* Ni2LaCaSi4 [#38], +3% biaxial strain in the (100) plane, other dimensions held: SevenNet-l3i5 (machine-learned potential) (remark: without LO-TO splitting) maximum zone-center phonon frequency (no LO-TO splitting) 357 1/cm
* Ga2Mg2S2Se3 [#164]: rVV10 (remark: without LO-TO splitting) maximum zone-center phonon frequency (no LO-TO splitting) 414 1/cm
* ferroelectric NbLiO3 [#161], at 3 GPa: PBEsol (remark: without LO-TO splitting) maximum zone-center phonon frequency (no LO-TO splitting) 886 1/cm; vs experimental value: NbLiO3 (R-3) at ambient pressure: highest zone-centre phonon = 738 cm⁻¹ (powder, Raman scattering)
* Rh2Ir7 [#162]: HSE06 (remark: without LO-TO splitting) maximum zone-center phonon frequency (no LO-TO splitting) 212 1/cm
* MgPb4TeSe4 [#87], on the lattice of Pb4CdTeSe4: PBEsol (remark: without LO-TO splitting) maximum zone-center phonon frequency (no LO-TO splitting) 160 1/cm
* TaNi5 [P-62m], -3% uniaxial strain along [0001]: r²SCAN (remark: without LO-TO splitting) maximum zone-center phonon frequency (no LO-TO splitting) 327 1/cm
* Pt2Mo [#71], -0.5% uniaxial strain along [100]: PET-OMat-S (machine-learned potential) (remark: without LO-TO splitting) maximum zone-center phonon frequency (no LO-TO splitting) 177 1/cm
* SrAuO2 [C2/m]: r²SCAN (remark: without LO-TO splitting) maximum zone-center phonon frequency (no LO-TO splitting) 588 1/cm
* FeAuI4 [#82]: r²SCAN (remark: not the ground state; without LO-TO splitting) maximum zone-center phonon frequency (no LO-TO splitting) 225 1/cm
* CdZn4SeTe4 [Imm2]: r²SCAN (remark: without LO-TO splitting) maximum zone-center phonon frequency (no LO-TO splitting) 210 1/cm
* Rh2MgBaN2 [#123]: HSE12s (remark: without LO-TO splitting) maximum zone-center phonon frequency (no LO-TO splitting) 872 1/cm
* monoclinic Ag2CO3: PET-OMAD-S (machine-learned potential) (remark: without LO-TO splitting) maximum zone-center phonon frequency (no LO-TO splitting) 1479 1/cm
* Ti2TaN3 [#38]: PET-OMAD-S (machine-learned potential) (remark: without LO-TO splitting) maximum zone-center phonon frequency (no LO-TO splitting) 563 1/cm
* In4GaPAs4 [Imm2]: BEEF-vdW (remark: without LO-TO splitting) maximum zone-center phonon frequency (no LO-TO splitting) 298 1/cm
* AlCuNiTi [#216], +1% biaxial strain in the (001) plane, other dimensions held: HSE06 (remark: without LO-TO splitting) maximum zone-center phonon frequency (no LO-TO splitting) 303 1/cm
* Tl2MgBaCl6 [#148]: HSE06 (remark: without LO-TO splitting) maximum zone-center phonon frequency (no LO-TO splitting) 246 1/cm